DFT results

Calculations on Ca3Cr2Si3O12 (Ia-3d) with revTPSS yield a bulk modulus B_0 of 152 GPa. As measured, Ca3Cr2Si3O12 (Ia-3d) has a bulk modulus of 164.2 GPa (polycrystal, 300 K, X-ray compression).
Calculations on rock salt TiC with revPBE+D3 yield a bulk modulus B_0 of 271 GPa. Experiment gives TiC (Fm-3m) a bulk modulus of 240 GPa.